Simulation summary

Q: What does r²SCAN+rVV10 give for YTa3W2MoS12 [P2_1/m] (no spin)?
A: The cell volume per atom is 19.8 Å3/atom.

Q: What does r²SCAN give for Zr3Ru2OsB3 [Pmma]?
A: The cell volume per atom is 13.3 Å3/atom.

Task: estimate the r²SCAN result for RuV26N27 [P-6m2].
Answer: cell volume per atom 8.5 Å3/atom

Q: What does r²SCAN give for Li3Nb6O11 [P-3m1]?
A: The cell volume per atom is 11.6 Å3/atom.

Q: What does PBEsol give for Ca6NiGe5 [P21/m]?
A: The cell volume per atom is 23.9 Å3/atom.

Q: What does r²SCAN give for Li17EuTa18O35N [Cm]?
A: The cell volume per atom is 9.8 Å3/atom.

Task: estimate the PBEsol result for Rh3In5AlTe [Fmm2].
Answer: cell volume per atom 19.8 Å3/atom

Q: What does r²SCAN+rVV10 give for CdIn2SiP4 [I-42m]?
A: The cell volume per atom is 23.2 Å3/atom.

Q: What does optB88-vdW give for Ag2VO3(OH) [P21]?
A: The cell volume per atom is 13.7 Å3/atom.

Q: What does r²SCAN give for Sr2CeZrO6 [P2_1/c]?
A: The cell volume per atom is 14.9 Å3/atom.

Q: What does r²SCAN+rVV10 give for Rb2K4Mg3Si3Te6Se6 [P-421m]?
A: The cell volume per atom is 29.8 Å3/atom.

Q: What does r²SCAN give for NaBa4Lu3H6O6 [R-3]?
A: The cell volume per atom is 17.2 Å3/atom.

Q: What does r²SCAN give for Rb8WMo8Sb6TeO48 [C2]?
A: The cell volume per atom is 15.5 Å3/atom.

Task: estimate the r²SCAN+rVV10 result for CsZrTe2 [R-3m].
Answer: cell volume per atom 34.2 Å3/atom

In experiments on Li2S (Fm-3m), the volume is 15.62 Å³/atom (diffraction).
Task: estimate the r²SCAN result for antifluorite Li2S [Fm-3m].
Answer: cell volume per atom 15.3 Å3/atom

Experiment gives Mg3Sb2 (P-3m1) a volume of 26.18 Å³/atom (diffraction).
Q: What does r²SCAN+rVV10 give for α-magnesium antimonide (no spin)?
A: The cell volume per atom is 25.9 Å3/atom.

In experiments on Sr3V2O8 (R-3m), the volume is 14.10 Å³/atom (diffraction).
Q: What does r²SCAN give for palmierite-type strontium orthovanadate?
A: The cell volume per atom is 14.1 Å3/atom.

Q: What does r²SCAN+rVV10 give for Li2HgS2 [Pna21]?
A: The cell volume per atom is 19.4 Å3/atom.

Task: estimate the r²SCAN+rVV10 result for Mg2CdTe3 [Pnnm].
Answer: cell volume per atom 33.9 Å3/atom

Task: estimate the r²SCAN result for Ag23CdTcSb7O32 [C2].
Answer: cell volume per atom 13.8 Å3/atom

Task: estimate the r²SCANh result for NaBa24N8F23 [Cm].
Answer: cell volume per atom 23.2 Å3/atom

Q: What does r²SCAN give for CoOsGe2 [P21]?
A: The cell volume per atom is 13.6 Å3/atom.

Q: What does optB86b-vdW give for Ge2SeS [P2_1/m]?
A: The cell volume per atom is 22.0 Å3/atom.

Task: estimate the r²SCAN result for LiMo3B8 [C2/m].
Answer: cell volume per atom 8.5 Å3/atom

In the lab, Li2PtAl (F-43m) shows a volume of 13.47 Å³/atom (diffraction).
Q: What does r²SCAN give for Li2PtAl [F-43m]?
A: The cell volume per atom is 13.6 Å3/atom.

Task: estimate the r²SCAN result for KAu3S2 [P-3m1].
Answer: cell volume per atom 27.1 Å3/atom

Task: estimate the r²SCAN result for Ti6TlB11 [P-6m2].
Answer: cell volume per atom 9.6 Å3/atom

Q: What does r²SCAN+rVV10 give for cadmium hydroxyfluoride [R3m]?
A: The cell volume per atom is 12.7 Å3/atom.

Q: What does r²SCAN+rVV10 give for K4Hg2PoSe [I41/amd]?
A: The cell volume per atom is 32.8 Å3/atom.

Task: estimate the r²SCAN result for LiAgCuMg4In2AlS10 [P1].
Answer: cell volume per atom 22.1 Å3/atom

When Hg (P21/c) is measured, the volume is 45.13 Å³/atom (diffraction).
Task: estimate the r²SCAN result for fcc mercury (no spin).
Answer: cell volume per atom 27.6 Å3/atom

Q: What does PBEsol give for TiTaCo [I4mm]?
A: The cell volume per atom is 14.5 Å3/atom.